CsAu (space group Pnma); r2SCAN+rVV10; calculated band gap: 0.79 eV [measured: CsAu (Pm-3m): optical gap 2.6 eV (optical absorption)]
Cd2PCl2 (space group P21/c); HSE06; calculated band gap: 2.38 eV